orthorhombic SrY₅Ag₆ (No. 65) / r2SCAN / energy width ΔE of the hyperbolic window: 0.00 eV / interband ε_2 averaged over 800–2500 nm: 27
triclinic C₃₂H₁₆CuF₁₂N₈Sb₂ (No. 2) / r2SCAN+rVV10 / number of 3d electrons per copper atom in filled states: 9.3 / occupied Cu 3d band center relative to the Fermi level: -2.76 eV / number of 5s electrons per antimony atom in filled states: 0.6 / occupied Sb 5s band center relative to the Fermi level: -9.86 eV / number of 5p electrons per antimony atom in filled states: 0.8 / occupied Sb 5p band center relative to the Fermi level: -6.73 eV
monoclinic SiC₂N₆H₁₂F₆ (No. 12) / r2SCAN+rVV10 / calculated E_g^dir: 5.65 eV
tetragonal NiIrO₄ (No. 109) / r2SCAN+U / absorptive part of the interband relative permittivity at 0.5 eV: 67 / absorptive part of the interband relative permittivity at 0.75 eV: 33 / absorptive part of the interband relative permittivity at 1 eV: 25 / absorptive part of the interband relative permittivity at 1.25 eV: 18 / absorptive part of the interband relative permittivity at 1.5 eV: 10 / absorptive part of the interband relative permittivity at 2 eV: 9.1
orthorhombic Na₄Ba₃P₄ (No. 71) / r2SCAN+rVV10 shifted to the HSE06 gap / refractive index along the a axis at 589 nm: 3.17 / n_b(589 nm): 3.12 / refractive index along the c axis at 589 nm: 3.08
Co8Ir (I4/mmm) / r2SCAN+SOC / magnetocrystalline anisotropy energy per unit volume: -1.14 MJ/m³ / E_MCA: -0.091 meV per magnetic atom / total spin magnetisation (μ₀M_spin): 1.83 T
Sc4Ag3Zn (P4/mmm) / r2SCAN / V/N: 19.6 Å³/atom
orthorhombic BaVO₃Cl (No. 62) / r2SCAN / average QTAIM charge of Ba: 1.66 e / average QTAIM charge of V: 2.27 e / average QTAIM charge of O: -1.05 e / average QTAIM charge of Cl: -0.78 e
CeAg2TeO6 (R-3) / r2SCAN / DOS effective mass m_d* of the conduction band: 28 m0 / electron effective density of states (Nc) at 300 K: 3.7e+21 per cm³ / energy separation between the two lowest conduction bands: 0.07 eV / hole effective mass: 3.5 m0 / effective hole mass for density of states calculations: 9.5 m0 / effective valence band density of states (300 K): 7.3e+20 per cm³
Ti2NiGa2 (P4/mbm) / r2SCAN / density of electronic states at ε_F: 0.48 per eV per atom
rhombohedral Sc₈C₄O (No. 166) / r2SCAN / free-carrier plasma frequency: 0.77 eV / rms band velocity at the Fermi level: 1.18 ×10⁵ m/s / resistivity–mean free path product (ρλ): 114 ×10⁻¹⁶ Ω m² / smallest principal plasma frequency: 0.66 eV / Drude plasma energy (maximum over directions): 0.82 eV / figure of merit ρλ along the optimal transport axis: 103 ×10⁻¹⁶ Ω m²
rutile VO₂ (No. 136) / r2SCAN+U / ∂E_g/∂p: -4.6 meV/GPa / calculated band gap volume deformation potential: 1.20 eV / calculated volume deformation potential of the minimum direct band gap: 0.86 eV / fractional change in magnetic moment per fractional change in volume: 0.72 / K: 264 GPa [expt.: VO2 (monoclinic M1, P21/c): bulk modulus 213 GPa (300 K, high-pressure powder XRD)]
monoclinic RbNaHgI₄ (No. 11) / r2SCAN+rVV10 / V/N: 40.6 Å³/atom
triclinic LiCu₂PdCl₆ (No. 1) / r2SCAN shifted to the HSE06 gap / RI (long-wavelength limit): 2.97 / high-frequency dielectric constant: 8.85 / refractive index at 589 nm: 2.38 / long-wavelength Δn: 1.461 / birefringence Δn at 589 nm: 1.306 / E_onset (direct absorption, α = 1/μm): 0.75 eV
Co4Ni3 (Immm) / r2SCAN / free-carrier plasma frequency: 6.78 eV / rms band velocity at the Fermi level: 5.12 ×10⁵ m/s / resistivity–mean free path product (ρλ): 7.37 ×10⁻¹⁶ Ω m² / smallest principal plasma frequency: 6.24 eV / Drude plasma energy (maximum over directions): 7.53 eV / figure of merit ρλ along the optimal transport axis: 5.54 ×10⁻¹⁶ Ω m²
orthorhombic CsNpSbO₆ (No. 74) / r2SCAN / convex hull distance ΔE_hull: 0.0 meV per atom / atomisation energy per atom: 5.11 eV per atom / ρ_calc: 6.36 g cm⁻³ / SOC-corrected formation energy: -2.399 eV per atom
triclinic Cr₂Ti₃Sb(PO₄)₆ (No. 1) / r2SCAN+U / K_0: 84 GPa
tetragonal LaPd₄Si₂ (No. 136) / r2SCAN / formation energy per atom: -0.82 eV per atom
monoclinic Li₃SmHo₂S₆ (No. 12) / r2SCAN shifted to the HSE06 gap / refractive index n for 589 nm light polarised normal to (001): 2.37 / refractive index along the a axis at 589 nm: 2.49 / n_b(589 nm): 2.49
monoclinic SrTiV₂O₈ (No. 15) / r2SCAN / number of 3d electrons per titanium atom in filled states: 1.9 / centre of gravity of the occupied Ti 3d states with respect to the top of the valence band: -3.17 eV / number of 3d electrons per vanadium atom in filled states: 2.9 / centre of gravity of the occupied V 3d states with respect to the top of the valence band: -2.96 eV / number of 2p electrons per oxygen atom in filled states: 4.8 / centre of gravity of the occupied O 2p states with respect to the top of the valence band: -1.97 eV
monoclinic SrGe₂VO₇ (No. 5) / r2SCAN+U / hole effective mass m_h* at 2° to the [101] axis: 7.5 m0 / hole effective mass m_h* at 20° to the [101̄] axis: 33 m0 / effective mass of holes in the b direction: 39 m0
RbSb2O4(PO4) (C2/c) / r2SCAN / ratio of bulk to shear moduli (K/G): 1.62 / longitudinal wave velocity: 5.87 km s⁻¹ / transverse speed of sound: 3.42 km s⁻¹ / average speed of sound: 3.79 km s⁻¹ / Θ_D: 468 K / theoretical minimum κ_L: 1.2 W/m·K
tetragonal Ba₂Mg₄InGa₃ (No. 115) / r2SCAN / wavelength of the dip in R(λ): 690 nm / reflectance at the dip: 43 %
monoclinic RbTl₃Pu₂Se₆ (No. 12) / r2SCAN+rVV10 / d_NN(Pu–Se): 2.80 Å / d_NN(Tl–Se): 2.93 Å / d_NN(Rb–Se): 3.38 Å